First-principles data

We ran HISS on Ca2TiPbO6 (Fm-3m) and found that its calculated smallest direct gap is 4.609 eV.
When Mg3BN3 (#123) (-2.4% axial strain in the [110] direction) is calculated with MS1, the calculated smallest direct gap is 0.784 eV.
We ran PBEsol on Zn3Mg2STe4 (#160) (in the Cd3Mg2STe4 lattice) and found that its calculated smallest direct gap is 0.297 eV.
We ran GW (G0W0@PBE) on HgMgS2 (P3m1) and found that its calculated smallest direct gap is 1.539 eV.
We ran HSE06+D3(BJ) on Na2PtI6 (#148) and found that its calculated smallest direct gap is 2.028 eV, its hole mass (harmonic mean over directions) is 0.510 m_e, its shear modulus (Hill average) is 9.67 GPa, its Young's modulus (Hill average) is 24.78 GPa, its elastic constant C11 is 34.49 GPa and its elastic constant C12 is 13.60 GPa.
When rhombohedral ScCuO2 is calculated with HSE06, the calculated smallest direct gap is 3.684 eV. In experiments on it, the optical gap is 3.88 eV (3-layer polytype, powder, UV-vis absorption spectra).
When GaAlBiSb (#9) (+4.5% shear deformation between [001] and [010]) is calculated with HSE06, the calculated smallest direct gap is 0.284 eV.
We ran HSE06 on Mg2Cd3SSe4 (#160) (biaxially strained by +1.5% in the (0001) plane) and found that its calculated smallest direct gap is 2.036 eV.
We ran r2SCAN on Hf2NbIrO8 (Cmm2) and found that its calculated smallest direct gap is 1.041 eV.
We ran vdW-DF-cx on ordered Sc0.4In0.6N (#44) and found that its calculated smallest direct gap is 1.105 eV.
We ran evGW0@r2SCAN on Sb4Se4I3Cl (#8) and found that its calculated smallest direct gap is 1.101 eV.
We ran TM on KZn2AlS4 (#121) and found that its calculated smallest direct gap is 1.969 eV.
We ran r2SCAN+rVV10 on AuSbO4 (#15) and found that its calculated smallest direct gap is 2.420 eV.
When GaBP2 (#115) (uniaxial strain ∥ [001]: +1%, transverse dimensions constant) is calculated with MN12-SX, the calculated smallest direct gap is 1.524 eV.
When 3R-AgInO2 (+1.6% (11-20) biaxial strain, out-of-plane dimension fixed) is calculated with HSE06, the calculated smallest direct gap is 2.385 eV. In experiments on unstrained AgInO2 (3-layer polytype, R-3m), the smallest direct gap is 3.0 eV (powder, diffuse reflectance).
When InBAl6N8 (#156) is calculated with GW (G0W0@r2SCAN), the calculated smallest direct gap is 2.512 eV.